{"formula": "zinc-blende CdTe", "sg": "F-43m, #216", "observed": "zone-centre LO phonon 168 cm⁻¹ (zincblende, 300 K, FIR reflectivity and Raman)", "xc": "r²SCAN+D4", "highest phonon at Γ with LO-TO splitting [cm⁻¹]": 165, "LO phonon at Γ [cm⁻¹]": 165}
{"formula": "cubic TlMnCl3", "xc": "DFT (r2SCAN)", "computed band gap [eV]": 3.7}
{"formula": "hcp Ru", "sg": "P63/mmc, #194", "observed": "C33 624.2 GPa (hcp, single crystal, 298 K), C44 189.2 GPa (hexagonal, single crystal, 293 K, ultrasonic), C66 187.4 GPa (hexagonal, single crystal, 298 K)", "xc": "MS2", "elastic constant C33 [GPa]": 717, "elastic constant C44 [GPa]": 208, "elastic constant C66 [GPa]": 214}
{"formula": "CeS", "sg": "Fm-3m", "xc": "optB86b-vdW", "magnetic moment [μB per atom]": 0.0}
{"formula": "CeRhAs", "sg": "Pnma, #62", "xc": "revTPSS", "magnetic moment [μB per atom]": 0.0}
{"formula": "Mn5Si3-type Zr5Si3", "sg": "P63/mcm, #193", "observed": "Debye temperature 434 K (calorimetric, low-temperature specific heat)", "xc": "DFT (r2SCAN)", "longitudinal speed of sound [km/s]": 6.57, "transverse speed of sound [km/s]": 3.90, "Debye temperature [K]": 479}
{"formula": "lacunar spinel GaV4Se8", "sg": "F-43m, #216", "xc": "PBE+D3", "spin moment of V [μB]": 1.14}
{"formula": "Bi2O2Se", "sg": "I4/mmm, #139", "case": "on the r2SCAN structure", "xc": "TASK", "computed band gap [eV]": 1.4}
{"formula": "cotunnite-type BaI2", "observed": "volume 42.18 Å³/atom (diffraction)", "xc": "AM05", "volume [Å³ per atom]": 42}
{"formula": "wurtzite GaN", "sg": "P63mc", "observed": "highest zone-centre phonon 692 cm⁻¹ (300 K, inelastic x-ray scattering)", "xc": "rev-vdW-DF2", "remark": "without LO-TO splitting", "highest zone-center phonon [cm⁻¹]": 665}
{"formula": "zinc-blende ZnTe", "observed": "longitudinal speed of sound 3.8 km/s (298 K), Debye temperature 215 K (zinc blende, effective value from Lamb-Mössbauer factor, 67Zn Mössbauer recoil-free fraction)", "xc": "DFT (PBE)", "longitudinal speed of sound [km/s]": 3.67, "transverse speed of sound [km/s]": 2.04, "Debye temperature [K]": 217}
{"formula": "olivine-type Tm2ZnS4", "observed": "volume 23.21 Å³/atom (diffraction)", "xc": "HSE06+D3", "volume [Å³ per atom]": 22}
{"formula": "antifluorite K2O", "xc": "optB88-vdW", "computed band gap [eV]": 1.8}
{"formula": "Eu3S4", "sg": "I-43d", "xc": "BEEF-vdW", "spin moment of Eu [μB]": 6.52}
{"formula": "LuNiSi3", "sg": "Cmmm, #65", "xc": "vdW-DF2", "lattice constant a [Å]": 3.996, "lattice constant b [Å]": 21.119, "lattice constant c [Å]": 4.007}
{"formula": "NdN", "sg": "Fm-3m", "observed": "formation enthalpy -73 kcal/mol, or -1.58 eV/atom (NaCl type)", "xc": "rVV10", "formation energy [eV per atom]": -1.5}